According to GW (G0W0 from PBE), cubic MgO (Fm3̄m, #225) has a calculated smallest direct gap of 7.174 eV. Experimentally, it has a band gap of 7.8 eV.